Calculated properties

Crystal  Space group  System  experiment  Functional  Remark  Result
monoclinic Sb2RuFeO6  C2/m, No. 12  -  -  HSE03  -  max. atomic spin moment ms 4.001 μ_B
trigonal Li2SrSiO4  P3_121, No. 152  -  -  revTPSS  doubtful: it includes the strain energy of another functional's geometry  formation enthalpy -2.73 eV/atom
LiCu3Al4O8  C2  -  -  DFT-PBEsol  -  V/N 11.3 Å³/atom
rhombohedral Ga7AlP2As6  R3, No. 146  -  -  GFN1-xTB (tight binding)  -  B0 58 GPa
trigonal In5BN6  P31m, No. 157  -  -  DFT (LDA)  -  V/N 13.0 Å³/atom
orthorhombic Hf2MnGa3  Pbcm, No. 57  -  -  DFT-PBE  -  max. atomic spin moment ms 2.960 μ_B
orthorhombic TiPtSi4  Amm2, No. 38  -  -  DFT-PBEsol  -  density of states within about 0.2 eV of the Fermi energy 0.517 states/eV per atom
cubic HfSiO4  F-43m, No. 216  -  HfSiO4 (I41/amd): highest zone-centre phonon = 1018 cm⁻¹ (Raman spectroscopy)  PET-OMat-S (machine-learned potential)  without LO-TO splitting  highest phonon wavenumber at q = 0 (without LO–TO splitting) 1061 cm^-1
Ca2TiZrO6  P4/mcc  -  -  SevenNet-l3i5 (machine-learned potential)  -  V/N 12.6 Å³/atom
rutile (TiO2)  -  under biaxial strain of +3% in the (100) plane, other dimensions fixed  unstrained TiO2 (rutile, P42/mnm): smallest direct gap = 3.2 eV  PBE0  -  calculated smallest valence-to-conduction band gap at the same k-point 3.991 eV
cubic NaCaIn3P4  P-43m, No. 215  using the NaSrIn3P4 cell parameters  -  PBE+D4  doubtful  lowest zone-centre optic mode frequency (negative when imaginary) 61.86 cm^-1
L12 YAl3  -  -  -  DFT-PBEsol  -  B0 82 GPa
hexagonal CdZnS2  P6_3mc, No. 186  -  -  GW (G0W0@PBE)  -  calculated smallest valence-to-conduction band gap at the same k-point 2.311 eV
cubic Hf3SnO8  Pm-3m, No. 221  -  -  DFT-PBE  -  calculated smallest valence-to-conduction band gap at the same k-point 0.549 eV
Cs3RbCl4  Cmmm  +2% biaxial strain in the (001) plane  -  PET-OMat-S (machine-learned potential)  -  strain energy per atom 3.256 meV per atom; avg. in-plane stress (+ = tension) 0.700 GPa
tetragonal CeB2C2  P4/mbm, No. 127  -  -  DFT-PBEsol  -  calculated band gap Eg 0.00 eV
tetragonal ZrTiO4  I4_1/amd, No. 141  +1% biaxial strain parallel to (100)  -  DFT-PBE  -  V/N 12.7 Å³/atom
cubic Re3SnC  Pm-3m, No. 221  -  -  DFT-PBEsol  -  V/N 13.9 Å³/atom
bcc Fe  -  -  ordered moment = 2.2 μB (for Fe, neutron scattering)  LAK  -  density of states within about 0.2 eV of the Fermi energy 0.737 states/eV per atom; average Fermi velocity 4.913 10⁵ m/s; spin polarization near the Fermi level -69.01 %; max. atomic spin moment ms 2.898 μ_B
Re2S3Se  P3m1  -  -  DFT (LDA)  without LO-TO splitting  highest phonon wavenumber at q = 0 (without LO–TO splitting) 374 cm^-1
wurtzite CdTe  P6_3mc, No. 186  -  CdTe (F-43m): bulk modulus = 42.4 GPa  PW91  -  B0 36 GPa
Sr2PdZnSi6  Cm  -  -  DFT-PBE  -  shortest Si–neighbor distance in the first coordination shell 2.443 Å; maximum distance from Si to its first-shell neighbors 2.560 Å
orthorhombic PdCuSn8  C222, No. 21  -  -  PET-MAD-S 1.6 (machine-learned potential)  -  formation enthalpy 0.00 eV/atom
rhombohedral Sn4Se3Te  R-3m, No. 166  -  -  DFT-PBEsol  -  ρ_calc 6.343 g/cm^3; mean NN distance 2.999 Å; length of lattice vector a 4.271 Å; unit cell dimension c 41.72 Å; ⟨d⟩ from the Sn site to its 6 NNs 3.018 Å
rock-salt RbF  Fm-3m  -  volume = 22.43 Å³/atom (diffraction)  PET-OMat-S (machine-learned potential)  -  V/N 23.6 Å³/atom
rhombohedral IrPt2NiSi2  R-3m, No. 166  external pressure of 4 GPa  -  DFT (LDA)  -  calculated band gap Eg 0.00 eV
trigonal ScGeBi3S7  P3m1, No. 156  -  -  r2SCAN+rVV10  -  calculated band gap Eg 1.16 eV
tetragonal PbCaSn2O6  P4/mmm, No. 123  -  -  SevenNet-0 (machine-learned potential)  -  GH 79.97 GPa; Young's modulus (Voigt–Reuss–Hill average) 204.1 GPa; C11 284.7 GPa; C12 85.65 GPa; C13 84.95 GPa; C33 288.6 GPa
orthorhombic Mo2SSe3  Pmn2_1, No. 31  -2.4% biaxial strain parallel to (001)  -  rev-vdW-DF2  -  mh* (harmonic average over directions) 1.181 m0; strain energy per atom 17.32 meV per atom; avg. in-plane stress (+ = tension) -5.882 GPa
trigonal GaAlBN3  P3m1, No. 156  -  -  GW (G0W0@PBE)  -  calculated smallest valence-to-conduction band gap at the same k-point 4.580 eV
orthorhombic Cd4PTe2Br  Pmm2, No. 25  -  -  PET-OMat-S+D3(BJ) (machine-learned potential)  without LO-TO splitting  highest phonon wavenumber at q = 0 (without LO–TO splitting) 328 cm^-1
orthorhombic SnSi7  Pmm2, No. 25  -  -  DFT-r2SCAN  -  calculated band gap Eg 0.46 eV